DFT results

| crystal | symmetry | system | functional | result | expt. |
|---|---|---|---|---|---|
| NaAlW2O8 (sodium aluminum tungstate) | P-3m1, #164 | - | HSE | onset energy of strong light absorption (abs. coeff. 10/μm) 6.451 eV; reflectivity at 589 nm 8.247 %; optical constant n at 589 nm 1.806; extinction coefficient at 589 nm 0.000; optical constant n at 193 nm 2.715 | NaAlW2O8 (orthorhombic): refractive index 1.702 (at 589 nm, greatest principal value) |
| InSiTe3 | P-31m | +4.5% shear strain between [11-20] and [1-100] | LDA | onset energy of strong light absorption (abs. coeff. 10/μm) 1.216 eV; reflectivity at 589 nm 41.93 %; optical constant n at 589 nm 3.995; extinction coefficient at 589 nm 1.602; optical constant n at 193 nm 0.983; extinction coefficient at 193 nm 2.320 | - |
| Li2MgSiS4 | I-42m, #121 | on the lattice of MgLi2SiSe4 | r²SCAN | onset energy of strong light absorption (abs. coeff. 10/μm) 4.248 eV; reflectivity at 589 nm 12.82 %; optical constant n at 589 nm 2.115; extinction coefficient at 589 nm 0.000; optical constant n at 193 nm 2.272; extinction coefficient at 193 nm 1.116 | - |
| Y2S2Te | I4/mmm, #139 | - | r²SCAN | onset energy of strong light absorption (abs. coeff. 10/μm) 2.098 eV; reflectivity at 589 nm 30.31 %; optical constant n at 589 nm 3.376; extinction coefficient at 589 nm 0.475; optical constant n at 193 nm 1.519; extinction coefficient at 193 nm 1.644 | - |
| MgCd2Zn2O5 | F222 | - | r²SCAN | onset energy of strong light absorption (abs. coeff. 10/μm) 2.578 eV; reflectivity at 589 nm 13.06 %; optical constant n at 589 nm 2.052; extinction coefficient at 589 nm 0.356; optical constant n at 193 nm 1.957; extinction coefficient at 193 nm 0.578 | - |
| cinnabar mercury telluride | - | -3.6% uniaxial strain along [0001], other dimensions held | GGA-PBEsol | onset energy of strong light absorption (abs. coeff. 10/μm) 1.394 eV; reflectivity at 589 nm 57.12 %; optical constant n at 589 nm 4.330; extinction coefficient at 589 nm 3.461; optical constant n at 193 nm 1.200; extinction coefficient at 193 nm 1.764 | unstrained HgTe (F-43m): refractive index 3.7 |
| Ca2Si3O8 | C2/m, #12 | +0.5% biaxial strain in the (001) plane | B3PW91 | onset energy of strong light absorption (abs. coeff. 10/μm) 8.095 eV; reflectivity at 589 nm 6.705 %; optical constant n at 589 nm 1.699; extinction coefficient at 589 nm 0.000; optical constant n at 193 nm 1.861; extinction coefficient at 193 nm 0.000 | - |
| Sr2ZrO2Se2 | I4/mmm | on the lattice of Sr2ZrO2S2 | GGA-PBEsol | onset energy of strong light absorption (abs. coeff. 10/μm) 2.429 eV; reflectivity at 589 nm 25.12 %; optical constant n at 589 nm 2.967; extinction coefficient at 589 nm 0.338; optical constant n at 193 nm 2.409; extinction coefficient at 193 nm 1.847 | - |
| Pb3Te2Br2 | C2/m, #12 | +1.5% biaxial strain in the (001) plane, other dimensions held | r²SCAN | onset energy of strong light absorption (abs. coeff. 10/μm) 2.029 eV; reflectivity at 589 nm 39.47 %; optical constant n at 589 nm 4.286; extinction coefficient at 589 nm 0.619; optical constant n at 193 nm 0.943; extinction coefficient at 193 nm 1.104 | - |
| NbAg3Se3Te | R3m, #160 | - | HSE | onset energy of strong light absorption (abs. coeff. 10/μm) 2.758 eV; reflectivity at 589 nm 20.72 %; optical constant n at 589 nm 2.671; extinction coefficient at 589 nm 0.000; optical constant n at 193 nm 1.663; extinction coefficient at 193 nm 1.025 | - |
| HgN4H8Cl2 | C2/m, #12 | - | HSE | onset energy of strong light absorption (abs. coeff. 10/μm) 5.732 eV; reflectivity at 589 nm 7.205 %; optical constant n at 589 nm 1.734; extinction coefficient at 589 nm 0.000; optical constant n at 193 nm 2.063; extinction coefficient at 193 nm 0.456 | - |
| AlCu2BS4 | Aem2, #39 | - | revTPSS | onset energy of strong light absorption (abs. coeff. 10/μm) 2.507 eV; reflectivity at 589 nm 28.35 %; optical constant n at 589 nm 3.273; extinction coefficient at 589 nm 0.114; optical constant n at 193 nm 2.815; extinction coefficient at 193 nm 1.785 | - |
| K2SnBr6 (potassium hexabromostannate) | I4/m, #87 | on the lattice of K2GeBr6 | HSEsol | onset energy of strong light absorption (abs. coeff. 10/μm) 3.451 eV; reflectivity at 589 nm 10.79 %; optical constant n at 589 nm 1.979; extinction coefficient at 589 nm 0.000; optical constant n at 193 nm 2.656; extinction coefficient at 193 nm 0.727 | - |
| Sr3In2O6 (strontium indium oxide) | I4/mmm, #139 | - | TM | onset energy of strong light absorption (abs. coeff. 10/μm) 3.641 eV; reflectivity at 589 nm 14.82 %; optical constant n at 589 nm 2.205; extinction coefficient at 589 nm 0.286; optical constant n at 193 nm 2.264; extinction coefficient at 193 nm 1.012 | - |
| TiSeS4 | P2/m | -2.4% biaxial strain in the (100) plane | HSE06+D3 | onset energy of strong light absorption (abs. coeff. 10/μm) 1.595 eV; reflectivity at 589 nm 52.20 %; optical constant n at 589 nm 4.150; extinction coefficient at 589 nm 2.864; optical constant n at 193 nm 1.494; extinction coefficient at 193 nm 2.706 | - |
| orthorhombic perovskite cadmium titanate | Pnma, #62 | - | GW (G₀W₀@PBE) | onset energy of strong light absorption (abs. coeff. 10/μm) 4.024 eV; reflectivity at 589 nm 17.60 %; optical constant n at 589 nm 2.445; extinction coefficient at 589 nm 0.000; optical constant n at 193 nm 1.812; extinction coefficient at 193 nm 1.098 | - |
| HSbTe2 | C2/m, #12 | - | ωB97X | onset energy of strong light absorption (abs. coeff. 10/μm) 5.776 eV; reflectivity at 589 nm 20.06 %; optical constant n at 589 nm 2.622; extinction coefficient at 589 nm 0.000; optical constant n at 193 nm 4.897; extinction coefficient at 193 nm 1.290 | - |
| cotunnite hafnium oxide | - | - | GGA-PBEsol | onset energy of strong light absorption (abs. coeff. 10/μm) 5.139 eV; reflectivity at 589 nm 18.03 %; optical constant n at 589 nm 2.476; extinction coefficient at 589 nm 0.000; optical constant n at 193 nm 3.287; extinction coefficient at 193 nm 1.018 | HfO2 (phase not stated): refractive index 1.95 (infrared) |
| CsICl6 | R-3, #148 | -4.5% biaxial strain in the (0001) plane | TASK | onset energy of strong light absorption (abs. coeff. 10/μm) 3.172 eV; reflectivity at 589 nm 14.12 %; optical constant n at 589 nm 2.204; extinction coefficient at 589 nm 0.000; optical constant n at 193 nm 0.002; extinction coefficient at 193 nm 1.316 | - |
| W3MoO12 (tungsten molybdenum oxide) | I4mm, #107 | +2.4% uniaxial strain along [100], other dimensions held | evGW0@r2SCAN | onset energy of strong light absorption (abs. coeff. 10/μm) 2.329 eV; reflectivity at 589 nm 25.12 %; optical constant n at 589 nm 2.998; optical constant n at 193 nm 1.252; extinction coefficient at 193 nm 1.210 | - |
| NiKO6I | P312, #149 | +2.4% uniaxial strain along [0001] | HSE | onset energy of strong light absorption (abs. coeff. 10/μm) 3.304 eV; optical constant n at 589 nm 2.119; extinction coefficient at 193 nm 1.107 | - |
| 4H-tin disulfide | - | at 8 GPa | r2SCAN+rVV10 | onset energy of strong light absorption (abs. coeff. 10/μm) 2.515 eV; reflectivity at 589 nm 29.95 %; optical constant n at 589 nm 3.417; extinction coefficient at 589 nm 0.064; optical constant n at 193 nm 2.730; extinction coefficient at 193 nm 2.803 | SnS2 (CdI2 type, P-3m1) at ambient pressure: refractive index 2.72 (single crystal, at 2100 nm, in the basal plane, 300 K, reflectivity) |
| Ga2Se3 | Pnma | - | r2SCAN+rVV10 | onset energy of strong light absorption (abs. coeff. 10/μm) 2.783 eV; reflectivity at 589 nm 25.56 %; optical constant n at 589 nm 3.043; extinction coefficient at 589 nm 0.061; optical constant n at 193 nm 2.188; extinction coefficient at 193 nm 2.209 | Ga2Se3 (F-43m): refractive index 2.7 (Wemple-DiDomenico fit to the index from reflectance below the gap) |
| AlIn4P4Sb | Imm2, #44 | at 2 GPa | HSEsol | onset energy of strong light absorption (abs. coeff. 10/μm) 2.572 eV; reflectivity at 589 nm 30.57 %; optical constant n at 589 nm 3.455; optical constant n at 193 nm 1.422; extinction coefficient at 193 nm 2.650 | - |